According to DFT (PBE), cubic RhIrAl<sub>2</sub> [Fm-3m, No. 225] has a volume of 14 Å³ per atom.

According to MACE-MPA-0 (machine-learned potential), tetragonal silicon dioxide (SiO<sub>2</sub>) [I4<sub>1</sub>/amd, No. 141] has a volume of 9 Å³ per atom. Experiment gives SiO2 (P3221) a volume of 12.55 Å³/atom (diffraction).

According to rev-vdW-DF2, SnCuO2 [P4/nmm] has a volume of 15 Å³ per atom.

According to DFT (PBEsol), orthorhombic SnGeO<sub>4</sub> [Cmmm, No. 65] ((001) biaxial strain, ε = +1%) has a volume of 11 Å³ per atom.

According to PBE+U, cubic Cs<sub>3</sub>GdCl<sub>6</sub> [Fm-3m, No. 225] has a volume of 42 Å³ per atom.

At the rSCAN level, rock salt vanadium monocarbide shows a volume of 9 Å³ per atom. When it is measured, the volume is 9.14 Å³/atom (diffraction).

According to PET-MAD-S 1.6 (machine-learned potential), orthorhombic strontium monosilicide (SrSi) [Cmcm, No. 63] has a volume of 28 Å³ per atom. When it is measured, the volume is 27.64 Å³/atom (diffraction).

According to DFT (PBEsol), ScTaInC [P-3m1] (P3m1 order with 0% unlike pairs) has a volume of 17 Å³ per atom.

At the DFT (PBE) level, trigonal HgCo<sub>5</sub>O<sub>6</sub> [P3m1, No. 156] (external pressure of 8 GPa) shows a volume of 12 Å³ per atom.

According to MACE-MPA-0 (machine-learned potential), trigonal magnesium germanium nitride (MgGeN<sub>2</sub>) [P3m1, No. 156] has a volume of 12 Å³ per atom.

At the SevenNet-l3i5 (machine-learned potential) level, CaPbZr2O6 [Pmm2] shows a volume of 15 Å³ per atom.

At the PET-OMat-S (machine-learned potential) level, Sr2MnO4 [I4/mmm] (+2% uniaxial strain along [110]) shows a volume of 14 Å³ per atom. Experiment gives unstrained Sr2MnO4 (I4/mmm) a volume of 12.80 Å³/atom (diffraction).

At the PET-MAD-S 1.6 (machine-learned potential) level, hexagonal ThZn<sub>2</sub> [P6/mmm, No. 191] shows a volume of 22 Å³ per atom. When it is measured, the volume is 21.23 Å³/atom (diffraction).

According to PBEsol+D3(BJ), B1 lithium hydride (+0.8% uniaxial deformation along [111]) has a volume of 7 Å³ per atom. In experiments on unstrained LiH (Fm-3m), the volume is 8.16 Å³/atom (diffraction).

According to GFN1-xTB (tight binding), brookite titania ((001) biaxial strain, ε = -1.2%) has a volume of 9 Å³ per atom. In the lab, unstrained TiO2 (Pbca) shows a volume of 10.72 Å³/atom (diffraction).

According to LDA+U, tetragonal WTeO<sub>6</sub> [P4mm, No. 99] has a volume of 13 Å³ per atom.

At the PET-OMat-S (machine-learned potential) level, TaNbP2 [P-6m2] (remark: doubtful: it relaxed to a cell whose proportions differ from the given one's by over 8%) shows a volume of 16 Å³ per atom.

According to DFT (PBEsol), orthorhombic ZrVSiGe [Pmm2, No. 25] (external pressure of 10 GPa) has a volume of 15 Å³ per atom.

At the DFT-LDA level, antifluorite dimagnesium stannide shows a volume of 25 Å³ per atom. Experiment gives it a volume of 25.80 Å³/atom (diffraction).

According to DFT (PBE), SnSi2 [P3m1] has a volume of 25 Å³ per atom.

According to DFT (PBE), bcc elemental iron [Im-3m, No. 229] has a volume of 11 Å³ per atom. When it is measured, the volume is 11.64 Å³/atom (10 K, diffraction).

At the GFN1-xTB (tight binding) level, trigonal C<sub>2</sub>Si [P3m1, No. 156] shows a volume of 9 Å³ per atom.

According to DFT (PBEsol), orthorhombic SnSiO<sub>4</sub> [Cmmm, No. 65] has a volume of 10 Å³ per atom.

At the CHGNet 0.3.0 (machine-learned potential) level, tetragonal Be<sub>2</sub>RuPt [P4/mmm, No. 123] shows a volume of 11 Å³ per atom.